Compound; Space group; Theory; Remark; Result; expt.
ordered Mg0.25Zn0.75Se; P-43m; GGA-PBEsol; -; static εr 9; -
VTaC2; P-6m2; PET-OMat-S (machine-learned potential); -; "elastic constant C44 119.5 GPa; νH 0.353"; -
HgNa2O2; I4/mmm; PBE+D3; -; cell volume per atom 16 Å^3/atom; volume 15.58 Å³/atom (diffraction)
Ba3PbSe4; Pm-3m; DFT-LDA; -; "mean high-frequency relative permittivity 8.078; long-wavelength refractive index n∞ averaged over polarisation directions 2.842; refractive index difference ne − no 0.000"; -
xenotime-type lutetium(III) phosphate; -; PET-OMAD-S (machine-learned potential); -; compression modulus 116 GPa; bulk modulus 169.3 GPa (Hill average of elastic constants measured by Brillouin scattering)
TaW2; I4/mmm; GGA-PBEsol; without LO-TO splitting; highest-frequency Γ mode without LO–TO splitting 210 cm⁻¹; -
TiRuAl; I4mm; MACE-MPA-0 (machine-learned potential); -; cell volume per atom 15 Å^3/atom; -
CN2Ta2V; P3m1; GGA-PBE; -; cell volume per atom 10 Å^3/atom; -